1. CaZnMo2O8 [I-4]: GGA-PBEsol mean high-frequency relative permittivity 4.874, n<sub>avg</sub> (long-wavelength limit, mean over directions) 2.208, birefringence (n<sub>e</sub> − n<sub>o</sub>) -0.012
2. Al<sub>2</sub>ZnSe<sub>4</sub> [P-42m]: PET-OMat-S (machine-learned potential) formation energy from the elements -0.8 eV/atom
3. AlFe<sub>2</sub>Si [P4/mmm], (100) biaxial strain, ε<sub>∥</sub> = -3.6%, ε<sub>⊥</sub> = 0: DFT-LDA lowest optical phonon frequency at Γ (imaginary shown as negative) 253.1 cm^-1
4. ordered PbGe<sub>0.5</sub>Si<sub>0.5</sub>S<sub>4</sub> [C2/m]: HSE calculated bandgap energy 0.5 eV
5. Al<sub>6</sub>P<sub>2</sub>AsSb<sub>3</sub> [P3m1], +3% (11-20) biaxial strain: HISS atomic volume 26 Å3/atom
6. CuSrO<sub>6</sub>I [P312], +1.5% [1-100] uniaxial strain: GGA-PBEsol (remark: doubtful: two programs disagree under PBEsol) strain energy E<sub>s</sub> 1.227 meV atom⁻¹, longitudinal stress in uniaxial tension (+) or compression (−) 1.937 GPa
7. orthorhombic VInO<sub>4</sub>, -1.5% (100) biaxial strain: HSE calculated bandgap energy 4.7 eV
8. TiZrSnC [P63mc]: MACE-MPA-0 (machine-learned potential) compression modulus 140 GPa
9. Zn<sub>4</sub>Si [Im-3m]: r²SCAN+SOC density of electronic states g(E) within roughly 0.2 eV on either side of the Fermi level 0.293 states/eV per atom
10. L12 Pd<sub>3</sub>Cr, -0.5% [001] uniaxial strain: MS0 density of electronic states g(E) within roughly 0.4 eV on either side of the Fermi level 1.036 states/eV per atom, largest on-site spin moment 3.349 μB, strain energy E<sub>s</sub> 0.104 meV atom⁻¹, longitudinal stress in uniaxial tension (+) or compression (−) -0.574 GPa
11. cotunnite HfO<sub>2</sub>, uniaxial [010] strain of -3%, laterally clamped: GGA-PBEsol lowest optical phonon frequency at Γ (imaginary shown as negative) 94.41 cm^-1, mean high-frequency relative permittivity 5.780, n<sub>avg</sub> (long-wavelength limit, mean over directions) 2.404 [measured: unstrained HfO2 (phase not stated): electronic permittivity = 4 (from refractive index squared), refractive index = 1.95 (infrared)]
12. BaSrCu3O5 [Amm2]: SevenNet-0 (machine-learned potential) (remark: without LO-TO splitting) ω<sub>max</sub>(Γ) 543 cm^-1
13. CuAg<sub>2</sub>PSe<sub>4</sub> [I-4]: HSE average electron effective mass 0.14 m_0
14. Ba2Sr2Ag [P4/mmm], on the lattice of Ba2Sr2Cu: AM05 density of electronic states g(E) within roughly 0.2 eV on either side of the Fermi level 0.961 states/eV per atom
15. ordered In<sub>0.5</sub>Ga<sub>0.5</sub>F<sub>3</sub> [R-3]: DFT-LDA atomic volume 12 Å3/atom
16. PdBa<sub>2</sub> [I4/mmm]: HSE calculated bandgap energy 0.0 eV
17. Tl<sub>2</sub>BaS<sub>2</sub>Se<sub>2</sub> [Cccm]: HSE calculated bandgap energy 2.1 eV
18. NaK2TlBr4 [Cmmm]: MACE-MPA-0 (machine-learned potential) formation energy from the elements -1.6 eV/atom
19. fluorite-type SrCl2 [Fm-3m]: HSE06+D3 calculated bandgap energy 6.6 eV [measured: band gap = 7.5 eV (Cl K and L2)]
20. Na3H2At [I4/mmm], +1% biaxial strain in the (001) plane: r²SCAN+rVV10 strain energy E<sub>s</sub> 0.881 meV atom⁻¹, ⟨σ<sub>∥</sub>⟩ (tension positive) 0.638 GPa
21. V3Cu2 [I4/mmm], at 3 GPa: HSE (remark: without LO-TO splitting) ω<sub>max</sub>(Γ) 328 cm^-1
22. IrTa<sub>2</sub> [I4/mmm]: GGA-PBEsol lowest optical phonon frequency at Γ (imaginary shown as negative) 112.4 cm^-1
23. BaSi<sub>2</sub> [P6/mmm], -1% (11-20) biaxial strain: GGA-PBEsol density of electronic states g(E) within roughly 0.2 eV on either side of the Fermi level 0.571 states/eV per atom, average electron speed at the Fermi level 5.430 10⁵ m/s, strain energy E<sub>s</sub> 0.911 meV atom⁻¹, ⟨σ<sub>∥</sub>⟩ (tension positive) -0.709 GPa
24. Sr3CaS4 [P4/mmm]: PBEsol+D3 atomic volume 25 Å3/atom